DFT results

rhombohedral BaCeCl6 (No. 148) was studied in DD-r2SCANH with spin-orbit coupling, where its calculated bandgap energy equals 4.7 eV.
KMgAs (P4/nmm) was studied in hybrid DFT (HSE06), where its calculated bandgap energy equals 1.9 eV.
Within DFT (r2SCAN), tetragonal LiAuIn4 (No. 140) is found to have a calculated bandgap energy of 0.0 eV.
Within DFT (r2SCAN), rhombohedral Na2PbSnO3 (No. 146) is found to have a calculated bandgap energy of 2.3 eV.
Within DFT (r2SCAN), tetragonal NbBe2B2 (No. 127) is found to have a calculated bandgap energy of 0.0 eV.
Within hybrid DFT (HSE06), orthorhombic LuCuS2 (No. 62) is found to have a calculated bandgap energy of 2.8 eV.
Within DFT (r2SCAN), CeLuCo4 (F-43m) is found to have a calculated bandgap energy of 0.0 eV.
Within DD-r2SCANH with spin-orbit coupling, tetragonal BaPb4S5 (No. 87) is found to have a calculated bandgap energy of 1.4 eV.
wurtzite indium phosphide was studied in HSE06+D3, where its calculated bandgap energy equals 1.7 eV. In experiments on InP (P63mc), the band gap is 1.42 eV (nanostructure, 300 K, photoluminescence).
K8Li6Be6GeF30 (P3) was studied in hybrid DFT (HSE06), where its calculated bandgap energy equals 8.3 eV.
ZnH2 (I-42d) was studied in hybrid DFT (HSE06), where its calculated bandgap energy equals 4.6 eV.
rhombohedral KTi3Bi3Te (No. 166) was studied in DFT (r2SCAN), where its calculated bandgap energy equals 0.0 eV.
Within hybrid DFT (HSE06), vacancy-ordered double perovskite potassium hexachloropalladate(IV) is found to have a calculated bandgap energy of 2.2 eV.
monoclinic NaTiO(PO4) (No. 9) was studied in GW (G₀W₀@r2SCAN), where its calculated bandgap energy equals 5.7 eV.
rhombohedral TbOBr (No. 166) was studied in hybrid DFT (HSE06) (remark: 4f levels left out), where its calculated bandgap energy equals 4.8 eV.
orthorhombic IClF2 (No. 62) was studied in hybrid DFT (HSE06), where its calculated bandgap energy equals 3.0 eV.